Simulation summary

## KGa₂Mo₆N₉ (P6̄)
r2SCAN meta-GGA results
volume per atom: 12.0 Å³ per atom

## PdSe₂ (Pa3̄)
r2SCAN meta-GGA results
volume per atom: 20.2 Å³ per atom
lab value: PdSe2 (Pbca): volume = 21.20 Å³/atom (diffraction)

## CdBe2Se3 (Fdd2)
r2SCAN+rVV10 results
volume per atom: 20.3 Å³ per atom

## Cd₁₅PdTe₁₅ (Pc)
r2SCAN meta-GGA results
volume per atom: 34.4 Å³ per atom

## Ba₁₆CrV₇F₄₈ (P1̄)
r2SCAN+U results
volume per atom: 17.1 Å³ per atom

## Ni₅Al₃Si₅ (R3m)
r2SCAN meta-GGA results
volume per atom: 12.7 Å³ per atom

## Cs₃LaThSnS₆ (P6₃22)
r2SCAN+rVV10 results
volume per atom: 31.4 Å³ per atom

## ZnSBr₂ (R3m)
r2SCAN meta-GGA results
volume per atom: 32.3 Å³ per atom

## Ta₈W (P3̄1m)
r2SCAN+rVV10 results
volume per atom: 17.6 Å³ per atom

## CuMgTeSe3O10 (P1)
r2SCAN+U+rVV10 results
volume per atom: 13.4 Å³ per atom

## Mg₂AsN₃ (Cc)
HSE06 hybrid DFT results
volume per atom: 12.0 Å³ per atom

## Cu7InAl6O14 (R-3)
r2SCAN meta-GGA results
volume per atom: 10.4 Å³ per atom

## Pt₂Ti₉N₈ (R3̄m)
r2SCAN meta-GGA results
volume per atom: 10.5 Å³ per atom

## Sc₂O₂Se (P2₁/m)
HSE06 hybrid DFT results
volume per atom: 15.4 Å³ per atom

## Zr₄O₅N₂ (C2/m)
DFT (PBEsol) results
volume per atom: 14.3 Å³ per atom

## KAc₃GeTe₃ (I4₁32)
r2SCAN+rVV10 results
volume per atom: 38.0 Å³ per atom

## Li₆SrHf₂Zr₂N₈ (R3̄m)
r2SCAN meta-GGA results
volume per atom: 10.9 Å³ per atom

## Y₇N₃Te₆ (P3̄1m)
r2SCAN+rVV10 results
volume per atom: 25.2 Å³ per atom

## Sn₆Nb₅S₁₆ (Cm)
r2SCAN+rVV10 results
volume per atom: 21.0 Å³ per atom

## SrGeO3 (Pm-3m)
r2SCAN+rVV10 results
volume per atom: 10.9 Å³ per atom
lab value: SrGeO3 (C2/c): volume = 15.91 Å³/atom (293 K, diffraction)

## Cd₇PdCl₁₂F₆ (P312)
HSE06+D3 results
volume per atom: 20.7 Å³ per atom

## Na₂Ba₂YB₃N₆ (Fmmm)
HSE06 hybrid DFT results
volume per atom: 15.3 Å³ per atom

## Tl₂CuVSe₄ (C2/c)
r2SCAN+rVV10 results
volume per atom: 25.8 Å³ per atom

## NbV2Si (P42/mmc)
r2SCAN meta-GGA results
volume per atom: 14.2 Å³ per atom